First-principles data

Q: What does WC give for tetragonal Cs₂PdI₆ (I4/mmm, No. 139) (-0.5% isotropic strain within the (001) plane)?
A: The atomic volume is 38.8 Å³/atom.

Task: estimate the DFT (PBE) result for Au2CuGe3 (P-3m1).
Answer: electronic DOS in a window of about ±0.4 eV centered on the Fermi energy 0.365 states/eV per atom

Task: estimate the RPBE result for monoclinic SnGeSi₄O₁₂ (C2, No. 5) (-0.8% isotropic strain within the (001) plane) (remark: doubtful).
Answer: mh* (harmonic average over directions) 3.760 mₑ

Task: estimate the rev-vdW-DF2 result for rock-salt GaP (Fm-3m, No. 225) (under 1.5 GPa pressure).
Answer: atomic volume 16.7 Å³/atom
Experimentally, GaP (F-43m) at ambient pressure has a volume of 20.24 Å³/atom (diffraction).

Q: What does vdW-DF-cx give for NbWS4 (P-6m2)?
A: The formation energy from the elements is -1.06 eV per atom.

Q: What does DFT (PBEsol) give for orthorhombic NaBTe₂ (Amm2, No. 38)?
A: The electronic DOS in a window of about ±0.4 eV centered on the Fermi energy is 0.266 states/eV per atom.

Q: What does DFT-LDA give for K3PCl6 (Fm-3m)?
A: The atomic volume is 27.0 Å³/atom.

Task: estimate the HSE06@PBE result for rock-salt BaO (Fm-3m).
Answer: theoretical E_gap 3.50 eV
In the lab, it shows a band gap of 4.0 eV (rocksalt).

Q: What does HSE06@PBE give for monoclinic GeSi₄C₅ (Cm, No. 8) (with the lattice vectors of SnSi₄C₅)?
A: The theoretical Eg (direct) is 2.954 eV.

Q: What does DFT (PBEsol) give for cubic VNiAs (F-43m, No. 216) (with the lattice vectors of VNiSb)?
A: The VRH Poisson's ratio is 0.348, the isotropic aggregate VP is 4.097 km/s, the S-wave velocity of the polycrystalline material is 1.979 km/s and the θD^el is 260.6 K.

Q: What does SevenNet-l3i5 (machine-learned potential) give for cubic NiTa₂ (Fm-3m, No. 225)?
A: The atomic volume is 17.1 Å³/atom.
Experimentally, NiTa2 (I4/mcm) has a volume of 15.69 Å³/atom (diffraction).

Q: What does PBE+U give for trigonal YAgMn₃O₈ (P3m1, No. 156)?
A: The unit cell dimension a is 5.802 Å and the lattice constant c is 5.385 Å.

Task: estimate the GFN1-xTB (tight binding) result for α-Sn (Fd-3m).
Answer: atomic volume 34.4 Å³/atom
As measured, Sn (Fd-3m) has a volume of 34.19 Å³/atom (diffraction).

Q: What does MACE-MPA-0 (machine-learned potential) give for tetragonal ZnLu₂O₄ (I4/mmm, No. 139)?
A: The frequency of the lowest Γ-point optical mode (negative values denote imaginary frequencies) is -171.4 cm-1.

Task: estimate the DFT-LDA result for anti-Ruddlesden–Popper Ba₄As₂O (I4/mmm, No. 139) (+2.4% isotropic strain within the (100) plane).
Answer: average electron effective mass 0.22 mₑ

Task: estimate the DFT (r2SCAN) result for orthorhombic TaNbGe₄ (F222, No. 22).
Answer: electronic DOS in a window of about ±0.2 eV centered on the Fermi energy 0.312 states/eV per atom

Task: estimate the DFT (PBE) result for monoclinic Ni₄SiGe₃ (Pm, No. 6) (+2% isotropic strain within the (001) plane).
Answer: electronic DOS in a window of about ±0.2 eV centered on the Fermi energy 0.298 states/eV per atom, strain-induced change in total energy 7.200 meV/atom and average in-plane stress (tensile positive) 4.099 GPa

Q: What does DFT (PBEsol) give for MgZn2O3 (Cm) (+2.4% biaxial strain in the (100) plane)?
A: The atomic volume is 12.1 Å³/atom.

Q: What does DFT (PBEsol) give for tetragonal Zr₂Ni₂In (P4/mbm, No. 127)?
A: The electronic DOS in a window of about ±0.2 eV centered on the Fermi energy is 0.656 states/eV per atom.

Q: What does SevenNet-l3i5 (machine-learned potential) give for tetragonal Pb₂ZrTaO₆ (P4/mmm, No. 123) (-2.25% isotropic strain within the (001) plane)?
A: The strain-induced change in total energy is 15.53 meV/atom and the average in-plane stress (tensile positive) is -8.148 GPa.

Q: What does DFT (PBEsol) give for orthorhombic GaB₂P₃ (Cmc2₁, No. 36) (+2.4% biaxial (100) strain at constant perpendicular cell length)?
A: The theoretical E_gap is 0.00 eV.

Task: estimate the HSE06@PBE result for monoclinic W₂Mo₂S₇Se (Pm, No. 6) (uniaxially strained by -3% along [010]).
Answer: theoretical E_gap 1.31 eV

Task: estimate the TPSS result for tetragonal CsRbSnI₆ (P4/nmm, No. 129) (remark: doubtful: it includes the strain energy of another functional's geometry).
Answer: relative energy E_rel (reference: F-43m ordering) -0.040 meV/atom

Q: What does r²SCAN+D3(BJ) give for hexagonal YNbSe₂Te₂ (P-6m2, No. 187) (under 6 GPa pressure)?
A: The atomic volume is 24.4 Å³/atom.